1. KGeIO6 (P312): HSE06+D3 E_f -1.11 eV atom⁻¹
2. monoclinic Na3S3SeV (Cc, monoclinic): r²SCAN E_f -1.19 eV atom⁻¹
3. rhombohedral F3Ni (R-3, rhombohedral): r²SCAN E_f -1.95 eV atom⁻¹
4. orthorhombic AlF4Li (Imm2, orthorhombic): r²SCAN E_f -3.55 eV atom⁻¹
5. monoclinic BeBrN3 (P2_1/c, monoclinic): r²SCAN+rVV10 E_f -0.28 eV atom⁻¹
6. 4H-I2Pb: optB86b-vdW E_f -0.63 eV atom⁻¹; vs measured: I2Pb (P-3m1): formation enthalpy = -175.5 kJ/mol (standard enthalpy quoted from a thermochemical table)
7. orthorhombic ErGaSr (Pnma, orthorhombic): r²SCAN E_f -0.43 eV atom⁻¹
8. tetragonal CsPbPd5S2 (P4/mmm, tetragonal): GGA-PBEsol E_f -0.52 eV atom⁻¹